{"formula": "Ga4P3As", "sg": "Amm2, no. 38", "xc": "GFN1-xTB (tight binding)", "remark": "without LO-TO splitting", "highest zone-center phonon [cm-1]": 311}
{"formula": "Ni2LaGe2", "sg": "I4/mmm, no. 139", "case": "+1% [001] uniaxial strain", "xc": "PBEsol", "remark": "without LO-TO splitting", "highest zone-center phonon [cm-1]": 244}
{"formula": "CrB-type yttrium monosilicide", "xc": "PBE", "remark": "without LO-TO splitting", "highest zone-center phonon [cm-1]": 334}
{"formula": "BiMg3PAs2", "sg": "P-6m2, no. 187", "case": "at 0.5 gigapascals", "xc": "r2SCAN", "remark": "without LO-TO splitting", "highest zone-center phonon [cm-1]": 434}
{"formula": "B2 IrAl", "sg": "Pm-3m", "xc": "LDA", "remark": "without LO-TO splitting", "highest zone-center phonon [cm-1]": 295}
{"formula": "SnSiC2", "sg": "P6_3mc, no. 186", "xc": "PBEsol", "remark": "without LO-TO splitting", "highest zone-center phonon [cm-1]": 877}
{"formula": "zincblende gallium monoarsenide", "sg": "F-43m, no. 216", "xc": "r²SCAN+D3(BJ)", "remark": "without LO-TO splitting", "highest zone-center phonon [cm-1]": 275, "observed": "highest zone-centre phonon = 268.2 cm⁻¹ (far-infrared ellipsometry)"}
{"formula": "SnMg2GeO6", "sg": "R3, no. 146", "xc": "PBE", "remark": "without LO-TO splitting", "highest zone-center phonon [cm-1]": 630}
{"formula": "HfZn2GeO6", "sg": "R3, no. 146", "xc": "MACE-MPA-0 (machine-learned potential)", "remark": "without LO-TO splitting", "highest zone-center phonon [cm-1]": 709}
{"formula": "O3-RuNaO2", "xc": "PBE", "remark": "without LO-TO splitting", "highest zone-center phonon [cm-1]": 484}
{"formula": "Al2AsSb", "sg": "P-4m2, no. 115", "xc": "PBEsol", "remark": "without LO-TO splitting", "highest zone-center phonon [cm-1]": 355}
{"formula": "W2TiVO8", "sg": "Pmmm", "xc": "PET-OMat-S (machine-learned potential)", "remark": "doubtful: it relaxed to a cell whose proportions differ from the given one's by over 8%; without LO-TO splitting", "highest zone-center phonon [cm-1]": 881}
{"formula": "Ag2AuSn", "sg": "F-43m", "xc": "MACE-MPA-0 (machine-learned potential)", "remark": "without LO-TO splitting", "highest zone-center phonon [cm-1]": 110}
{"formula": "ZrSSe", "sg": "R3m, no. 160", "xc": "PBE+D3(BJ)", "remark": "without LO-TO splitting", "highest zone-center phonon [cm-1]": 323}
{"formula": "hexagonal nickel sulphide", "case": "biaxially strained by +2.4% in the (0001) plane, cell otherwise fixed", "xc": "PBEsol", "remark": "without LO-TO splitting", "highest zone-center phonon [cm-1]": 268, "observed": "unstrained NiS (R3m): highest zone-centre phonon = 370 cm⁻¹ (Raman)"}
{"formula": "HgTe", "sg": "F-43m", "xc": "r2SCAN", "remark": "without LO-TO splitting", "highest zone-center phonon [cm-1]": 102, "observed": "HgTe (zinc blende, F-43m): highest zone-centre phonon = 116 cm⁻¹ (film, 1.5 K, resonant Raman scattering)"}
{"formula": "γ-titanium monoaluminide", "sg": "P4/mmm, no. 123", "case": "constrained to the TiGa lattice", "xc": "WC", "remark": "without LO-TO splitting", "highest zone-center phonon [cm-1]": 344}
{"formula": "SnGe", "sg": "P6_3mc, no. 186", "xc": "PBEsol", "remark": "without LO-TO splitting", "highest zone-center phonon [cm-1]": 233}
{"formula": "molybdenum monocarbide", "sg": "F-43m, no. 216", "xc": "LDA+SOC", "remark": "without LO-TO splitting", "highest zone-center phonon [cm-1]": 598}
{"formula": "InAl", "sg": "P4/mmm, no. 123", "xc": "PET-OMat-S (machine-learned potential)", "remark": "doubtful: it relaxed to a cell whose proportions differ from the given one's by over 8%; without LO-TO splitting", "highest zone-center phonon [cm-1]": 174}
{"formula": "zincblende indium monophosphide", "case": "shear strain of +3.6% between the [110] and [001] directions", "xc": "GFN1-xTB (tight binding)", "remark": "without LO-TO splitting", "highest zone-center phonon [cm-1]": 336, "observed": "InP (F-43m): highest zone-centre phonon = 304 cm⁻¹ (at room temperature, by Raman scattering, on a single crystal)"}
{"formula": "MgZn2O3", "sg": "P-3m1", "xc": "PBE", "remark": "without LO-TO splitting", "highest zone-center phonon [cm-1]": 542}
{"formula": "Ga2TeSe", "sg": "P-6m2, no. 187", "xc": "PBEsol+D3(BJ)", "remark": "without LO-TO splitting", "highest zone-center phonon [cm-1]": 307}
{"formula": "tin(IV) oxide", "sg": "P4_2/mnm, no. 136", "case": "constrained to the RuO2 lattice", "xc": "MACE-MPA-0 (machine-learned potential)", "remark": "without LO-TO splitting", "highest zone-center phonon [cm-1]": 879, "observed": "unstrained SnO2 (rutile, P42/mnm): highest zone-centre phonon = 782 cm⁻¹ (single crystal, B2g)"}
{"formula": "In2FBr", "sg": "P4/mmm, no. 123", "xc": "PET-MAD-S 1.6 (machine-learned potential)", "remark": "without LO-TO splitting", "highest zone-center phonon [cm-1]": 99}
{"formula": "Sc3GaAlN5", "sg": "Cm", "xc": "PET-OMAD-S (machine-learned potential)", "remark": "without LO-TO splitting", "highest zone-center phonon [cm-1]": 695}
{"formula": "Sn2GeSiS8", "sg": "Cmm2", "xc": "MACE-MPA-0 (machine-learned potential)", "remark": "without LO-TO splitting", "highest zone-center phonon [cm-1]": 351}
{"formula": "Sn3C2Ge", "sg": "I-4m2, no. 119", "xc": "PET-MAD-S 1.6 (machine-learned potential)", "remark": "without LO-TO splitting", "highest zone-center phonon [cm-1]": 576}
{"formula": "MgNaAs", "sg": "P4/nmm, no. 129", "case": "biaxially strained by -1.2% in the (001) plane", "xc": "PBE", "remark": "without LO-TO splitting", "highest zone-center phonon [cm-1]": 310}
{"formula": "LaBi2O4Cl", "sg": "P4/mmm", "case": "+0.75% shear strain between [110] and [001]", "xc": "PBEsol", "remark": "without LO-TO splitting", "highest zone-center phonon [cm-1]": 505}
{"formula": "Sn3Si", "sg": "P3m1, no. 156", "xc": "PBEsol", "remark": "without LO-TO splitting", "highest zone-center phonon [cm-1]": 313}
{"formula": "PbSnSr2O6", "sg": "P4/mmm, no. 123", "xc": "PBE", "remark": "without LO-TO splitting", "highest zone-center phonon [cm-1]": 674}